Simulation summary

CrMnNaF6 (P321) by r2SCAN+U (remark: the magnetic order is undecided) => net magnetic moment 0.89 μB per atom [measured: CrMnNaF6 (phase not stated): saturation moment per atom = 0.67 μB (4.2 K)]
TiCl2F (I41md) by r2SCAN+U+rVV10 => formation energy -2.48 eV per atom
AuRbTe (P63/mmc) by r2SCAN+rVV10 => density 6.92 g/cm³, energy above competing phases -48 meV/atom, cohesive energy 3.12 eV/atom, states at Fermi level 0.02 per eV per atom
MnTe6O13 (R-3) by r2SCAN+U => density 5.77 g/cm³, energy above competing phases -1 meV/atom
Ag3TlO4 (Fm-3m) by r2SCAN meta-GGA => volume 15.6 Å³ per atom
MgRbP (P4/nmm) by LAK => volume 26.4 Å³ per atom
Cs2NiF4 (P4/mmm) by r2SCAN+U => density 5.17 g/cm³, energy above competing phases 32 meV/atom
BiBeBa2N (Cmcm) by r2SCAN meta-GGA => volume 37.6 Å³ per atom
LaSbSe (P4/nmm) by HSEsol => calculated band gap 0.00 eV
MgBe2(PO4)2 (C2) by HSE06 hybrid DFT => formation energy -2.63 eV per atom
Na2MoTcO6 (P21/c) by r2SCAN+rVV10 => volume 11.1 Å³ per atom
OsRu2CoTa4 (I4/mmm) by r2SCAN meta-GGA => bulk modulus 261 GPa
ScRbSe2 (R-3m) by HISS => calculated band gap by HISS 2.72 eV, calculated excess of the least direct gap over the band gap by HISS 0.86 eV
TiVO3 (R-3) by r2SCAN+U => calculated least direct gap 1.24 eV
Li11Mn5SbO18 (Fdd2) by r2SCAN+U => volume 8.7 Å³ per atom
V2O3F (Cmcm) by r2SCAN+U => largest atomic moment 1.45 μB, magnetisation 0.00 T, lead of parallel spins over the best other order -2 meV per magnetic atom
Tc4Cu3AcO12 (Im-3) by PBEsol, Reuss's bound at 300 K => Reuss bulk modulus at 300 K by PBEsol 206 GPa
Cu9O8 (Pmmm) by r2SCAN meta-GGA => formation energy -0.69 eV per atom
CsNb2O4 (Pmm2) by DFT (PBEsol) => density 5.75 g/cm³, states at Fermi level 0.53 per eV per atom
SrLiSb (P63/mmc) by r2SCAN meta-GGA => volume 28.2 Å³ per atom [measured: SrLiSb (Pnma): volume = 27.29 Å³/atom (diffraction)]
FeLa3O6 (Cmc21) by r2SCAN+U => net magnetic moment 0.50 μB per atom
SiP2ON4 (Pbam) by r2SCAN meta-GGA => net magnetic moment 0.00 μB per atom
BeZnSe2 (Pmc21) by r2SCANh => calculated least direct gap 3.59 eV, density 4.87 g/cm³, energy above competing phases 24 meV/atom
VLiH4 (P4/mmm), no spin by r2SCAN meta-GGA => formation energy -0.21 eV per atom